Calculated properties

[r2SCAN] Ti3ZnN (Cmcm), C substituting for N, 1 in 6: substitution energy = 2.01 eV
[PBEsol] Hf2C (R-3m), (10-11) surface, 11.1 Å film: calculated band gap = 0.00 eV
[HSE06] Co2WSi2 (Fmmm): bulk modulus = 256 GPa
[PBEsol+DMFT] CoRu₂ (P3̄m1): largest lasting moment of a d shell in the paramagnet = 0.482 μB, largest instantaneous moment of a d shell = 1.579 μB, mass enhancement of the quasiparticles = 1.494
[r2SCAN+D4] (101̄0)-oriented AtOTl₃ surface (P6₃/mmc), 12.4 Å film: electron affinity = 3.31 eV
[revPBE0] AsAu₄CsPRb (F222) (remark: doubtful): extinction coefficient at 589 nm = 0.000
[r2SCAN] Cu₂HfSSe₂ (P1̄), neutral copper-on-hafnium antisite defect (CuHf), 24-atom cell, from the pure elements: defect formation energy = 4.88 eV
[optB86b-vdW] BiTe₂ (C2/m), freestanding sheet, 2 layers: electron affinity = 4.09 eV
[OFR2] Ba₂Ir₂SiSn (P4mm), neutral iridium vacancy (VIr), 24-atom cell, from the pure elements (remark: doubtful: it includes the strain energy of another functional's geometry): defect formation energy = 1.12 eV
[r2SCAN+SOC] CuIrMg₃Y₃Zn (P3), neutral iridium-on-magnesium antisite defect (IrMg), 27-atom cell: density of states within about 0.4 eV of the Fermi level = 0.690 states/eV per atom
[HSE06+D3(BJ)] CdI2-type Te₂Ti, substitutional indium impurity at the titanium site (InTi), 1 in 9: density of states within about 0.4 eV of the Fermi level = 0.245 states/eV per atom
[r2SCAN+rVV10] rhombohedral Bi₂Se₃, substitutional tantalum impurity at the bismuth site (TaBi), 1 in 14: lattice constant a = 4.148 Å, lattice constant c = 28.94 Å, mean distance from the doped site to its 6 nearest neighbours = 2.643 Å, change in volume per atom = -1.351 %
[HSE06] CuIr₅MoW₅ (Pm): density of states within about 0.4 eV of the Fermi level = 0.459 states/eV per atom
[optB88-vdW] kesterite-type Cu₂GeTe₄Zn, substitutional manganese impurity at the zinc site (MnZn), 1 in 4 (remark: doubtful: the moment doesn't fit the electron count, so bands are partly filled on this k-mesh): calculated gap between filled and empty levels = 0.000 eV
[r2SCAN] BaCa6Mg2 (P4/mmm), neutral Xe interstitial, 36-atom cell: largest shift of a host atom = 0.487 Å
[MACE-MPA-0 (machine-learned potential)] Cs3PtO4 (I4/mmm), (100) surface, 13.5 Å film: surface energy = 0.38 J/m²
[PBEsol+DMFT] BaSrNiSbO6 (F-43m): largest lasting moment of a d shell in the paramagnet = 0.653 μB, largest instantaneous moment of a d shell = 1.384 μB, mass enhancement of the quasiparticles = 2.384
[PBEsol] In₂S₂Se₂Zn (P1), substitutional nickel impurity at the zinc site (NiZn), 1 in 5: substitution energy = 1.71 eV
[MACE-MPA-0 (machine-learned potential)] CuNi₂Ru (P4/mmm): volume = 12.0 Å³ per atom
[vdW-DF2] Al₂Na₄Sc₂Se₅Te₃ (Cm): hole mass (harmonic mean over directions) = 0.336 m_e
[r2SCAN+rVV10] MnSe₃V (Pm), neutral selenium vacancy (Vac_{Se}) (next to 3 Mn and 1 V), 30-atom cell (remark: doubtful: the cells may be in different spin or electronic states, so their differences needn't come from the stated change): density of states within about 0.4 eV of the Fermi level = 0.428 states/eV per atom, spin polarisation near the Fermi level = 18.19 %, net spin moment of the cell = 2.057 μB
[r2SCAN] O₄Sn₃ (P2₁/c), substitutional iridium impurity at the tin site (IrSn) (6-fold site), 1 in 12: calculated widest gap near the Fermi level = 0.915 eV, calculated gap between filled and empty levels = 0.554 eV [expt.: O4Sn3 (P21/c): band gap 2.46 eV (powder, nanostructure, UV-vis diffuse reflectance)]
[r2SCAN+rVV10] (101̄0)-oriented PbYbZn surface (P6₃mc), 16.3 Å film (remark: doubtful: it includes the strain energy of another functional's geometry): surface energy = 1.24 J/m²
[HSEsol] AsIn₄P₃, slab model of the (112̄0) surface, about 10 Å thick ({110} on the underlying cubic axes), with Sb for the outermost As: calculated band gap = 1.45 eV